Computed values

- L12 Ag<sub>3</sub>Au in Pm-3m: PBEsol lowest optical phonon at the zone centre (negative if imaginary) 104.2 cm⁻¹
- Ru<sub>2</sub>CSi in P2<sub>1</sub>: MACE-MPA-0 (machine-learned potential) lowest optical phonon at the zone centre (negative if imaginary) 125.4 cm⁻¹
- TiTe<sub>2</sub>, nanosheet: PET-OMat-S (machine-learned potential) lowest optical phonon at the zone centre (negative if imaginary) 93.69 cm⁻¹
- ordered In<sub>0.25</sub>Ga<sub>0.75</sub>S in P3m1: PET-MAD-S 1.6+D3(BJ) (machine-learned potential) lowest optical phonon at the zone centre (negative if imaginary) 15.85 cm⁻¹
- SnC<sub>5</sub>Si<sub>2</sub> in Cm: PET-OMat-S (machine-learned potential) lowest optical phonon at the zone centre (negative if imaginary) 178.0 cm⁻¹
- K<sub>5</sub>AgTe<sub>3</sub> in P-62m: PET-MAD-S 1.6 (machine-learned potential) lowest optical phonon at the zone centre (negative if imaginary) 34.08 cm⁻¹
- Ni2SSe in P-6m2: MACE-MPA-0 (machine-learned potential) lowest optical phonon at the zone centre (negative if imaginary) 69.33 cm⁻¹
- W<sub>3</sub>SO<sub>12</sub> in Pmmm: MACE-MPA-0 (machine-learned potential) lowest optical phonon at the zone centre (negative if imaginary) -612.8 cm⁻¹
- LaFeAl<sub>2</sub>O<sub>6</sub> in I-42m: PBEsol (remark: not the ground state) lowest optical phonon at the zone centre (negative if imaginary) -225.8 cm⁻¹
- NiSi2 in Fm-3m: PBE lowest optical phonon at the zone centre (negative if imaginary) 297.2 cm⁻¹
- GaAlNP in P3m1, +2% axial strain in the [0001] direction: PET-OMat-S (machine-learned potential) lowest optical phonon at the zone centre (negative if imaginary) 128.3 cm⁻¹
- ZrTi<sub>2</sub>Cr<sub>2</sub>N<sub>5</sub> in R3m: PET-OMat-S (machine-learned potential) lowest optical phonon at the zone centre (negative if imaginary) 98.90 cm⁻¹
- Mo<sub>2</sub>NiAl in Fm-3m, at a pressure of 6 GPa: PBEsol lowest optical phonon at the zone centre (negative if imaginary) 110.4 cm⁻¹
- LaAlO3 in I4/mcm: PBE lowest optical phonon at the zone centre (negative if imaginary) -52.64 cm⁻¹, mean electronic relative permittivity 4.716, long-wavelength refractive index (mean over directions) 2.172 [observed: LaAlO3 (R-3c): refractive index 2 (at 1240 nm, spectroscopic ellipsometry); LaAlO3 (phase not stated): electronic permittivity 4]
- Cd5HgS3Se3 in P3m1: Stillinger-Weber (force field) lowest optical phonon at the zone centre (negative if imaginary) 34.35 cm⁻¹
- alpha-cristobalite SiO<sub>2</sub>: PBE lowest optical phonon at the zone centre (negative if imaginary) 38.95 cm⁻¹, mean electronic relative permittivity 2.220 [observed: electronic permittivity 2.2 (along c)]
- Mg<sub>2</sub>CdZnSe<sub>4</sub> in Pm, -2% axial strain in the [100] direction: PBE lowest optical phonon at the zone centre (negative if imaginary) 40.69 cm⁻¹
- Pt<sub>5</sub>InAl in P4/mmm: PET-OMat-S (machine-learned potential) lowest optical phonon at the zone centre (negative if imaginary) 59.82 cm⁻¹
- MoSe<sub>2</sub>, nanosheet: PBE lowest optical phonon at the zone centre (negative if imaginary) 157.6 cm⁻¹
- ordered Cd<sub>0.5</sub>Zn<sub>0.5</sub>O in P3m1, -3% axial strain in the [0001] direction: SevenNet-l3i5 (machine-learned potential) lowest optical phonon at the zone centre (negative if imaginary) 37.84 cm⁻¹
- Ca<sub>2</sub>SnTiO<sub>6</sub> in Pmm2: PBE lowest optical phonon at the zone centre (negative if imaginary) 60.25 cm⁻¹
- rutile TiO<sub>2</sub>, under biaxial strain of -1.5% in the (001) plane: PBE lowest optical phonon at the zone centre (negative if imaginary) -79.95 cm⁻¹
- CsTlHBr in P4mm: PET-MAD-S 1.6 (machine-learned potential) lowest optical phonon at the zone centre (negative if imaginary) -25.62 cm⁻¹
- WZ AlAs: GFN1-xTB (tight binding) lowest optical phonon at the zone centre (negative if imaginary) 38.38 cm⁻¹
- AlB2-type YB2 in P6/mmm, +1.6% biaxial strain in the (0001) plane: PBEsol lowest optical phonon at the zone centre (negative if imaginary) 354.7 cm⁻¹
- MgTaNbO<sub>6</sub> in P-42<sub>1</sub>m: PBEsol lowest optical phonon at the zone centre (negative if imaginary) -51.71 cm⁻¹, mean electronic relative permittivity 5.544, long-wavelength refractive index (mean over directions) 2.355, birefringence (extraordinary less ordinary index) 0.099
- ordered Cd<sub>0.5</sub>Zn<sub>0.5</sub>P<sub>2</sub> in F222: PET-OMat-S (machine-learned potential) lowest optical phonon at the zone centre (negative if imaginary) 60.08 cm⁻¹
- rutile FeF2 in P42/mnm, +3.38% shear strain between [110] and [001]: PBE lowest optical phonon at the zone centre (negative if imaginary) 81.42 cm⁻¹
- Cd<sub>2</sub>ZnS<sub>2</sub>Se in P3m1: PET-OMAD-S (machine-learned potential) lowest optical phonon at the zone centre (negative if imaginary) 32.21 cm⁻¹
- R8 Si in R-3: Tersoff (force field) lowest optical phonon at the zone centre (negative if imaginary) 142.5 cm⁻¹
- In2Ga3As5 in I-4m2, +2.25% uniaxial strain along [110]: LDA lowest optical phonon at the zone centre (negative if imaginary) 43.64 cm⁻¹
- AlB<sub>2</sub> in P6/mmm: LDA lowest optical phonon at the zone centre (negative if imaginary) 305.4 cm⁻¹